Calculated properties

PET-MAD-S 1.6 (machine-learned potential) predicts that NaLi$_5$H$_4$At$_2$ (C222, no. 21) has a heat of formation of -0.62 eV/atom. BLYP gives chalcopyrite MgSiP$_2$ (under uniaxial strain of -2% in the [110] direction) an average volume per atom of 21.8 Å³ per atom. When unstrained MgSiP2 (I-42d) is measured, the volume is 20.65 Å³/atom (diffraction). HSE06+BSE predicts that Mg6GeO8 (Fm-3m) (-4.5% biaxial strain in the (001) plane) has a BSE refractive index at 589 nm of 1.806. r²SCAN+D3(BJ)-ATM predicts that CaMgAsO$_4$F (C2/c, no. 15) (P = 8 GPa) has an average volume per atom of 11.2 Å³ per atom. Experiment gives CaMgAsO4F (C2/c) at ambient pressure a volume of 12.11 Å³/atom (diffraction). LAK predicts that YNiInSi$_2$ (I$\bar{4}$m2, no. 119) has a density of states N(E) averaged over approximately E$_F$ ± 0.2 eV of 0.403 states/eV per atom. HSE predicts that ScAl$_2$B$_6$ (P6/mmm, no. 191) has a compression modulus of 200 GPa. r²SCAN gives cubic LaFeO$_3$ (Pm$\bar{3}$m, no. 221) an average volume per atom of 11.8 Å³ per atom. In the lab, LaFeO3 (Pnma) shows a volume of 12.11 Å³/atom (diffraction). DFT-LDA predicts that Hf$_2$ZrRh (P4/mmm, no. 123) has a density of states N(E) averaged over approximately E$_F$ ± 0.2 eV of 0.951 states/eV per atom and a mean Fermi speed of 3.476 10⁵ m/s. RS-DDH predicts that F (R$\bar{3}$m, no. 166) (P = 1.5 GPa) has a calculated band gap of 9.60 eV. r²SCAN-L gives ZnInGa (P4/nmm, no. 129) a density of states N(E) averaged over approximately E$_F$ ± 0.2 eV of 0.401 states/eV per atom. HSE predicts that Ag$_2$Sc$_2$S$_3$Se (C2, no. 5) (-1% (001) biaxial strain) has a calculated direct band gap of 3.064 eV. DSH predicts that InAl$_3$N$_4$ (P3m1, no. 156) (lattice fixed to that of GaAl$_3$N$_4$) has a calculated direct band gap of 3.444 eV. HSE predicts that Co2AgAl2 (C2/m) has a density of states N(E) averaged over approximately E$_F$ ± 0.4 eV of 0.225 states/eV per atom, a spin polarization P close to the Fermi level of 9.24 % and a largest single-site spin moment (m$_{max}$) of 1.938 μB. HSE gives Ir$_2$Ni (P$\bar{3}$m1, no. 164) (under uniaxial strain of -1% in the [11$\bar{2}$0] direction) a calculated band gap of 0.00 eV. DD-r²SCANH gives Hf$_2$SnS$_4$Se$_2$ (Cm, no. 8) a calculated band gap of 1.43 eV. optB88-vdW gives YTi2Ir2 (Fmmm) a density of states N(E) averaged over approximately E$_F$ ± 0.4 eV of 0.890 states/eV per atom. PET-OMat-S (machine-learned potential) predicts that In$_4$NPSbAs (I$\bar{4}$, no. 82) has a G$_{VRH}$ of 28.27 GPa, a polycrystalline Young's modulus (Hill) of 72.91 GPa, a stiffness matrix element C11 of 85.00 GPa, a stiffness matrix element C12 of 45.37 GPa, a stiffness matrix element C13 of 45.44 GPa and a stiffness matrix element C33 of 77.43 GPa. DFT-LDA gives SbGa$_3$P$_4$ (P3m1, no. 156) (remark: without LO-TO splitting) a top zone-centre optical mode of 374 cm-1. r²SCAN+SOC predicts that PtCo$_2$Al (I$\bar{4}$m2, no. 119) has a magnetic moment of 0.78 Bohr magnetons per atom. LDA (VWN) gives HfTe$_2$ (P6$_3$mc, no. 186) (P = 1.5 GPa) a calculated band gap of 0.00 eV. r²SCAN+D3(BJ) gives Na2H2S (C2/c) an average electronic part of the relative permittivity of 3.343 and a direction-averaged n(0) of 1.828. PBEsol+D3(BJ) gives Ba$_2$MgSeO$_6$ (Fm$\bar{3}$m, no. 225) a calculated direct band gap of 0.962 eV. DD-r²SCANH gives zinc-blende AlP (F$\bar{4}$3m, no. 216) a calculated band gap of 2.52 eV. As measured, it has a band gap of 2.42 eV (zincblende, 300 K, indirect). PBEsol+DMFT predicts that Cs$_2$MoCl$_4$Br$_2$ (I4/mmm, no. 139) has a largest long-lived d-shell local moment in the paramagnetic state of 1.874 μB and a maximum short-time (τ = 0) d-shell moment of 2.279 μB. GGA-PBEsol gives Mg$_2$CdZnO$_4$ (R$\bar{3}$m, no. 166) a lattice constant a of 3.072 angstrom, a cell parameter along the c axis of 30.38 angstrom, a D$_{calc}$ of 5.826 g/cm3, a mean nearest-neighbour distance of 2.150 angstrom, a shortest bond length from Mg to its first coordination sphere of 2.114 angstrom and a maximum first-shell Mg–neighbour separation r$_{max}$ of 2.129 angstrom. r²SCAN predicts that BrK2NaO (No. 123) (remark: doubtful) has a hole effective mass m$_h$* harmonically averaged over directions of 1.488 m0. r²SCAN+D4 predicts that La4S2TeSeH4 (C2/m) has an electron effective mass of 0.41 m0. r²SCAN gives MgZrRu$_4$ (F$\bar{4}$3m, no. 216) (lattice fixed to that of MgZrCo$_4$) a lowest zone-centre optic mode frequency (negative when imaginary) of 90.42 cm-1. GGA-PBEsol predicts that MoN$_2$ (P6$_3$/mmc, no. 194) has a lowest zone-centre optic mode frequency (negative when imaginary) of 161.8 cm-1, an isotropic average of the lattice thermal conductivity tensor at 300 K of 126.6 W m-1 K-1, a κ$_L$ perpendicular to c at 300 K of 119.7 W m-1 K-1, a lattice thermal conductivity in the c direction at 300 K of 140.2 W m-1 K-1 and a mean κ$_{lat}$ of the monoisotopic crystal at T = 300 K of 178.3 W m-1 K-1. BLYP predicts that PdNi2Al (P4/mmm) has a magnetic moment of 0.16 Bohr magnetons per atom. r²SCAN gives Cr7Ge (Pm-3) (-0.5% biaxial strain in the (001) plane) an average volume per atom of 11.6 Å³ per atom. r²SCAN gives Au$_7$Rh (Fm$\bar{3}$m, no. 225) (lattice fixed to that of Ir$_7$Rh) a mean nearest-neighbour distance of 2.714 angstrom and a mean bond length between the Au site and its 12 nearest neighbours of 2.714 angstrom.